Formula	Space group	Case	observed	Theory	Remark	Result
Ga$_2$Se$_2$Te	I4$_1$md, tetragonal	biaxially strained by -1.5% in the (001) plane	-	evGW0@r2SCAN	-	calculated electronic band gap 3.1 eV
Pd$_2$Sn$_2$Y	P4/nmm, tetragonal	-	-	r2SCAN	-	softest optical mode frequency at q = 0 (negative if unstable) 31.12 1/cm
O$_6$Sb$_2$Se	Ccce, orthorhombic	-	-	TASK	-	photon energy at which the absorption coefficient reaches 10 μm⁻¹ 3.526 eV; reflectance R at λ = 589 nm 16.58 %; optical constant n at 589 nm 2.374; optical extinction coefficient at a wavelength of 589 nm 0.000; optical constant n at 193 nm 2.529; optical extinction coefficient at a wavelength of 193 nm 1.403
InLuSe$_2$	R$\bar{3}$m, rhombohedral	-	-	PBEsol	-	softest optical mode frequency at q = 0 (negative if unstable) 47.88 1/cm
Pb5Ge2Sn3	Imm2	-	-	r2SCAN+rVV10	-	DOS within ~0.2 eV of E$_F$ 0.192 states/eV per atom
tetragonal double perovskite strontium iron niobate	-	-	-	MACE-MPA-0 (machine-learned potential)	not the ground state	mean atomic volume 13 Å3/atom
CoSi$_2$ (cobalt disilicide)	C2/m, monoclinic	-	CoSi2 (Fm-3m): formation enthalpy -24.6 kcal/mol (298 K)	LDA	doubtful: it includes the strain energy of another functional's geometry	E$_{form}$ -0.5 eV per atom
Ga$_3$Pd$_2$RhY$_3$	P$\bar{6}$2m, hexagonal	-	-	OFR2	-	DOS within ~0.2 eV of E$_F$ 0.707 states/eV per atom
Nb4Mo2Co7	R3m	-	-	PBEsol	-	E$_{form}$ -0.2 eV per atom
Ag$_4$CuIr$_3$	P2/m, monoclinic	-	-	SevenNet-0 (machine-learned potential)	without LO-TO splitting	top zone-centre optical mode 199 1/cm
HfV5Cr2	I4/mmm	-	-	r2SCAN+rVV10	-	DOS within ~0.2 eV of E$_F$ 1.532 states/eV per atom
Cu$_2$Nb	Immm, orthorhombic	-	-	MS-PBEl	-	DOS within ~0.2 eV of E$_F$ 0.449 states/eV per atom; Fermi velocity averaged over the Fermi surface 4.262 10⁵ m/s
Cd$_2$PbS$_3$	P3m1, trigonal	-	-	MACE-MPA-0 (machine-learned potential)	-	mean atomic volume 29 Å3/atom
Nb3NiO8	Cm	-	-	r2SCAN	-	DOS within ~0.4 eV of E$_F$ 0.206 states/eV per atom; spin polarisation near the Fermi level -6.76 %; highest spin magnetic moment among all atomic sites 1.667 μ_B
BiLa$_2$N	P4/nmm, tetragonal	-	-	sX-LDA	-	calculated electronic band gap 0.0 eV
Ge$_3$MoNb$_4$	I4/mcm, tetragonal	-	-	HSE06	-	mean atomic volume 16 Å3/atom
GeHf$_3$Ni$_2$Si$_3$	Cm, monoclinic	-	-	r2SCAN+rVV10	-	DOS within ~0.2 eV of E$_F$ 0.312 states/eV per atom
CH$_4$N$_2$Te	P2$_1$2$_1$2, orthorhombic	-	-	optB88-vdW	-	CBM effective mass 1.22 m0
S$_2$Se$_2$TiW	P$\bar{6}$m2, hexagonal	-	-	GFN1-xTB (tight binding)	doubtful: it relaxed to a cell whose proportions differ from the given one's by over 8%	mean atomic volume 18 Å3/atom
AgAu$_2$BiCa$_4$	R$\bar{3}$m, rhombohedral	-	-	r2SCAN	-	lattice parameter along the a axis 5.104 Å; lattice constant c 28.27 Å; crystallographic density D$_x$ 6.803 g cm⁻³; mean nearest-neighbor separation 3.090 Å
AgCNO	P2$_1$/m, monoclinic	at a pressure of 1.5 GPa	-	vdW-DF3-opt2	-	calculated minimum vertical band gap 3.071 eV
CuV$_2$O$_6$ (copper(II) metavanadate)	P$\bar{1}$, triclinic	ε_[001] = -2%, uniaxial	CuV2O6 (triclinic, P-1): a = 9.168, b = 3.543, c = 6.478 Å (crystal structure determination, on the paper's own axes)	HSE06	-	lattice parameter along the a axis 3.613 Å; b-axis lattice constant 5.074 Å; lattice constant c 6.658 Å; crystallographic density D$_x$ 3.715 g cm⁻³; mean nearest-neighbor separation 1.718 Å; minimum distance from O to its nearest neighbors 1.630 Å
Zr2IrPt3Si4	P-4m2	-	-	PBEsol	-	E$_{form}$ -1.0 eV per atom
CuAgSiSSe₂	P2₁	-	-	PBEsol	-	hole conductivity effective mass (directional harmonic mean) 0.752 m0; median optical transition energy 3.953 eV